{"formula": "ordered Zr0.25Ti0.75Ni2", "sg": "Immm, No. 71", "xc": "PET-OMat-S (machine-learned potential)", "volume [Å³ per atom]": 13}
{"formula": "MoReS3Se", "sg": "P2/m, No. 10", "xc": "rVV10", "volume [Å³ per atom]": 19}
{"formula": "Pt2Cu", "sg": "I41/amd, No. 141", "xc": "DFT-PBEsol", "volume [Å³ per atom]": 16}
{"formula": "ordered Sc2Te0.75Se2.25", "sg": "C2, No. 5", "xc": "DFT-HSE06", "volume [Å³ per atom]": 26}
{"formula": "Na3AsS4", "sg": "Pmn21", "xc": "PET-MAD-S 1.6 (machine-learned potential)", "volume [Å³ per atom]": 27}
{"formula": "RhNi4", "sg": "I4/mmm, No. 139", "xc": "DFT-r2SCAN", "remark": "doubtful", "volume [Å³ per atom]": 11}
{"formula": "Y2ScHf3Ir6", "sg": "Immm, No. 71", "xc": "DFT-HSE06", "volume [Å³ per atom]": 18}
{"formula": "NaLi2Lu3Rh3Sb3", "sg": "Imm2", "xc": "DFT-PBEsol", "volume [Å³ per atom]": 18}
{"formula": "ordered HgSi0.25Ge0.75S", "sg": "Cm, No. 8", "xc": "PET-OMAD-S (machine-learned potential)", "volume [Å³ per atom]": 22}
{"formula": "K2Pd2CoS4", "sg": "Fmmm, No. 69", "xc": "MACE-MPA-0 (machine-learned potential)", "volume [Å³ per atom]": 24}
{"formula": "BaMgGe", "sg": "Pnma, No. 62", "xc": "MACE-MPA-0 (machine-learned potential)", "volume [Å³ per atom]": 29, "experiment": "BaMgGe (P4/nmm): volume = 28.42 Å³/atom (diffraction)"}
{"formula": "BaCaZnIn", "sg": "F-43m, No. 216", "xc": "DFT-PBEsol", "volume [Å³ per atom]": 30}
{"formula": "VW8", "sg": "I4/mmm, No. 139", "xc": "DFT-PBEsol", "volume [Å³ per atom]": 15}
{"formula": "magnesium pyrovanadate", "sg": "C2/m, No. 12", "xc": "DFT-r2SCAN", "volume [Å³ per atom]": 12, "experiment": "Mg2V2O7 (P-1): volume = 12.13 Å³/atom (diffraction)"}
{"formula": "BaAu2SnSe4", "sg": "I222, No. 23", "xc": "DFT-PBEsol", "volume [Å³ per atom]": 28}
{"formula": "ordered HfTa0.75Nb0.25N", "sg": "I4mm, No. 107", "xc": "DFT-HSE06", "volume [Å³ per atom]": 14}